DFT results

OFR2 run on L21 Fe2MnAl finished: total magnetic moment per atom = 0.00 μB/atom; vs experimental value: saturation moment per atom 0.295 μB (spontaneous magnetisation)
r2SCAN run on TiPt8 (I4/mmm) finished: crystal density = 19.59 g/cc, energy above the convex hull of competing phases = -38 meV atom⁻¹, E_coh per atom = 6.06 eV per atom, density of states at the Fermi level = 0.97 per eV per atom